Computed values

PBE predicts that RuCoAl2 (space group P4/mmm) (remark: doubtful: it includes the strain energy of another functional's geometry) has a formation energy per atom of -0.58 eV per atom. PBE gives Fe1 Ni1 Pd1 Pt1 (space group Pmmm) (+1.2% (010) biaxial strain) a net magnetization of 1.18 μB per atom. PET-MAD-S 1.6 (machine-learned potential) gives zirconium silicon sulfide (space group P4/nmm) (uniaxial [100] strain of +1.6%) a cell volume per atom of 17.2 Å³ per atom. In experiments on unstrained ZrSiS (P4/nmm), the volume is 16.95 Å³/atom (diffraction). PBEsol+D3(BJ) predicts that Al3 In1 O6 (space group R-3) has an orientationally averaged effective hole mass (harmonic average) of 1.969 m₀. PET-OMat-S (machine-learned potential) gives TlGaSeTe (space group R3m) (remark: doubtful: it includes the strain energy of another functional's geometry) a formation energy per atom of -0.22 eV per atom. r2SCAN predicts that CaF2-type cobalt disilicide (-1% (111) biaxial strain) has a minimum optical phonon frequency ω_min at the Γ point (imaginary modes negative) of 342.4 cm-1. SevenNet-l3i5 (machine-learned potential) gives Ta3Hf3C2N (space group P3) a minimum optical phonon frequency ω_min at the Γ point (imaginary modes negative) of 79.88 cm-1. PET-MAD-S 1.6 (machine-learned potential) predicts that Cd3 Se1 Te3 Zn1 (space group R3m) has a bulk modulus K of 41 GPa. PBE predicts that Ge1 Pt4 Si3 (space group Pm) has a density of electronic states g(E) within roughly 0.2 eV on either side of the Fermi level of 0.246 states/eV per atom. r2SCAN predicts that Li7 Mg1 (space group P-6m2) has a formation energy per atom of -0.01 eV per atom. LAK predicts that Hf2 O6 Pb1 Sr1 (space group P4/mmm) has a computed bandgap of 3.75 eV. r2SCAN+rVV10 gives Co7 Ge7 Pt1 Si1 (space group Cm) (-1% (010) biaxial strain) a cell volume per atom of 12.9 Å³ per atom. r2SCAN0 predicts that Sc2InAlO6 (space group R3) (R3 order with 100% unlike pairs) has a computed bandgap of 6.39 eV. LDA gives manganese metagermanate ilmenite (remark: doubtful: it includes the strain energy of another functional's geometry) a formation energy per atom of -1.75 eV per atom. LDA predicts that Ge1 Pb3 Se4 (space group P4/mmm) has a formation energy per atom of -0.40 eV per atom. LDA predicts that Au1 Cu3 Sn4 (space group P2/m) (uniaxial [100] strain of +1.5%) (remark: doubtful: the k-mesh, or the interpolation on it, may be too coarse) has a density of electronic states g(E) within roughly 0.2 eV on either side of the Fermi level of 0.331 states/eV per atom. SevenNet-0 (machine-learned potential) predicts that Nb1 P2 V1 (space group Imm2) (-1.5% (001) biaxial strain) has a strain energy of 5.732 meV per atom and a mean in-plane normal stress in the tension-positive convention of -4.092 GPa. EAM (force field) predicts that Fe1 Ni9 Pt2 (space group P4/mmm) (uniaxial [001] strain of +1%) has a strain energy of 0.352 meV per atom and a uniaxial stress σ (positive in tension) of 0.999 GPa. PBE gives an ultrathin sheet of Bi1 Sb1 Sn1 Te4 a conduction band minimum below the vacuum level of 4.35 eV. PBEsol gives B1 Ni6 Si2 (space group P-62m) a cell volume per atom of 10.0 Å³ per atom. Experimentally, it has a volume of 10.38 Å³/atom (diffraction). r2SCAN gives Nb2 O6 Pb1 Sr1 (space group I-42m) a cell volume per atom of 13.2 Å³ per atom. PBE+D3(BJ) predicts that AgSO3 (space group P21/m) has an orientationally averaged effective hole mass (harmonic average) of 2.345 m₀. SevenNet-l3i5 (machine-learned potential) gives zinc-blende indium monoarsenide (+2% (110) biaxial strain) a strain energy of 6.390 meV per atom and a mean in-plane normal stress in the tension-positive convention of 1.720 GPa. PBE predicts that WMoN2 (space group P-3m1) (+3% biaxial strain in the (0001) plane, other dimensions held) has a density of electronic states g(E) within roughly 0.2 eV on either side of the Fermi level of 0.477 states/eV per atom, an average v_F of 6.717 10⁵ m/s and a mean in-plane normal stress in the tension-positive convention of 20.65 GPa. revTPSS gives Al2 Nb1 Ni1 (space group I-4m2) (uniaxial [100] strain of -1%) a density of electronic states g(E) within roughly 0.2 eV on either side of the Fermi level of 0.849 states/eV per atom, an average v_F of 2.902 10⁵ m/s, a strain energy of 0.229 meV per atom and a uniaxial stress σ (positive in tension) of -0.407 GPa. PBE gives baddeleyite-type hafnium(IV) oxide (-0.5% (010) biaxial strain) a computed minimum vertical band gap of 4.228 eV. Experiment gives unstrained HfO2 (monoclinic, P21/c) a smallest direct gap of 5.61 eV (powder, 300 K, diffuse reflectance). PBE gives Bi1 Br4 Cu1 (space group Cmmm) a formation energy per atom of -0.61 eV per atom. r2SCAN predicts that K2Zn6O7 (space group P42/mnm) (remark: doubtful) has an orientationally averaged effective hole mass (harmonic average) of 1.398 m₀. r2SCAN predicts that antifluorite Li2Te (space group Fm-3m) (at 1 GPa) has a CBM effective mass of 0.34 m₀. MEAM (force field) predicts that PtNi5 (space group P2/m) (+1.5% uniaxial strain along [010]) has a cell volume per atom of 11.8 Å³ per atom. RPBE predicts that Hf1 Nb1 Si4 (space group F222) has a density of electronic states g(E) within roughly 0.2 eV on either side of the Fermi level of 0.232 states/eV per atom. PET-OMat-S (machine-learned potential) predicts that Co2 Fe1 Mn1 Ni2 Pt2 (space group P4/mmm) (-1.2% (001) biaxial strain) has a cell volume per atom of 12.4 Å³ per atom.